First-principles data

With r²SCAN, we obtain for the gadolinium titanium germanide GdTiGe (I4/mmm) a volume of 21.5 Å³ per atom. Experimentally, it has a volume of 21.43 Å³/atom (diffraction).
Calculations on the potassium barium lead fluoride K$_2$BaPbF$_6$ (P2$_1$/c) with r²SCAN yield a volume of 20.5 Å³ per atom.
With r2SCAN+rVV10, we obtain for AgHg$_3$As$_2$Cl$_3$ (C2/c) a volume of 25.6 Å³ per atom. When it is measured, the volume is 25.30 Å³/atom (diffraction).
With r²SCAN, we obtain for SrPd2Sn2 (I4/mmm) a volume of 23.9 Å³ per atom.
With r2SCAN+U, we obtain for the calcium copper oxide CaCuO$_2$ (Pnma) a volume of 11.5 Å³ per atom.
With r²SCAN, we obtain for Sc14ZrIn (Amm2) a volume of 24.4 Å³ per atom.
Calculations on (NH$_4$)$_2$InF$_5$ (C2/c) with r2SCAN+rVV10 yield a volume of 9.2 Å³ per atom.
With r²SCAN, we obtain for SrZnP (Pnma) a volume of 24.4 Å³ per atom.